Calculated properties

## SrLa [P-6m2]
DFT (PBEsol) results
ΔE_f: 0.2 eV/atom

## MoW2O9 [Cmmm, #65]
WC results
ΔE_f: -2.2 eV/atom

## PbCdCs2Br6 [Fm-3m, #225]
DFT (PBEsol) results
ΔE_f: -1.4 eV/atom

## TaBaTe3 [P63/mmc, #194]
DFT-LDA results
remark: doubtful: it includes the strain energy of another functional's geometry
ΔE_f: -0.8 eV/atom

## VZrSi2 [Cmmm, #65]
rVV10 results
remark: doubtful: it includes the strain energy of another functional's geometry
ΔE_f: -0.3 eV/atom

## Ni3Ga2Sn2 [Cm]
PW91 results
remark: doubtful: it includes the strain energy of another functional's geometry
ΔE_f: -0.2 eV/atom

## Ge2BiSb3Te8 [R3m, #160]
PET-MAD-S 1.6 (machine-learned potential) results
ΔE_f: 0.0 eV/atom

## MoZrC2 [P3m1]
DFT (PBEsol) results
ΔE_f: 0.0 eV/atom

## Sn4AgAu2Co [P2/m, #10]
MACE-MPA-0 (machine-learned potential) results
ΔE_f: -0.1 eV/atom

## Sn5PbC6 [P3m1, #156]
r2SCAN+D3(BJ) results
remark: doubtful: it includes the strain energy of another functional's geometry
ΔE_f: 0.8 eV/atom

## In5P3As2 [R3m]
DFT-LDA results
remark: doubtful: it includes the strain energy of another functional's geometry
ΔE_f: -0.2 eV/atom

## ordered Co3Ge0.5Si0.5 [P4/mmm, #123]
DFT (PBE) results
ΔE_f: -0.1 eV/atom

## Ga3In4Co3 [Im-3m, #229]
DFT (PBE) results
ΔE_f: 0.0 eV/atom

## WSnO5 [Amm2, #38]
DFT-LDA results
remark: doubtful: it includes the strain energy of another functional's geometry
ΔE_f: -2.1 eV/atom

## HfZr2TiO8 [Pmm2]
AM05 results
remark: doubtful: it includes the strain energy of another functional's geometry
ΔE_f: -3.3 eV/atom

## WHfLi2O6 [P4/m, #83]
WC results
remark: doubtful: it includes the strain energy of another functional's geometry
ΔE_f: -2.5 eV/atom

## SrBaLi2H6 [P4/mmm, #123]
PET-OMat-S (machine-learned potential) results
ΔE_f: -0.5 eV/atom

## In2Ga2P3Bi [Cm, #8]
DFT (PBE) results
ΔE_f: -0.2 eV/atom

## Ca2ZnN2 [I4/mmm]
PET-MAD-S 1.6 (machine-learned potential) results
ΔE_f: -0.9 eV/atom
expt.: formation enthalpy = -379 kJ/mol (298 K, calorimetry)

## Co3CrC3 [P63/mmc, #194]
DFT (PBE) results
ΔE_f: 0.2 eV/atom

## GeAl [Cmmm]
PET-OMAD-S (machine-learned potential) results
ΔE_f: 0.1 eV/atom

## AlB3N2As2 [R3m]
DFT (PBEsol) results
ΔE_f: -0.3 eV/atom

## ordered Ge0.25Si0.75O2 [P3, #143]
DFT-LDA results
ΔE_f: -2.8 eV/atom

## CoIr2NiSi4 [Pm]
DFT (PBE) results
ΔE_f: -0.6 eV/atom

## TiFe3Cs2F12 [C2/m, #12]
PBE+U results
ΔE_f: -3.1 eV/atom

## Al2MgO4 [I4/mmm, #139]
DFT (r2SCAN) results
ΔE_f: -2.1 eV/atom
expt.: Al2MgO4 (spinel, Fd-3m): formation enthalpy = -2299.9 kJ/mol

## Al2NP [P3m1]
RPBE results
remark: doubtful: it includes the strain energy of another functional's geometry
ΔE_f: -0.6 eV/atom

## Al3Ta2C4 [P63/mmc, #194]
DFT (r2SCAN) results
remark: doubtful: it includes the strain energy of another functional's geometry
ΔE_f: -0.4 eV/atom

## LaNaS2 [I41/amd, #141], started as I41/amd
SevenNet-0+D3(BJ) (machine-learned potential) results
ΔE_f: -2.0 eV/atom

## TiVHfN3 [P-3m1, #164], P-3m1 order with 0% unlike pairs
DFT (PBE) results
remark: doubtful: it includes the strain energy of another functional's geometry
ΔE_f: -1.4 eV/atom

## SnPdAuIn [P3m1, #156]
MACE-MPA-0 (machine-learned potential) results
ΔE_f: -0.4 eV/atom

## WTiO5 [Pmc21, #26]
DFT (PBE) results
remark: doubtful: it includes the strain energy of another functional's geometry
ΔE_f: -2.4 eV/atom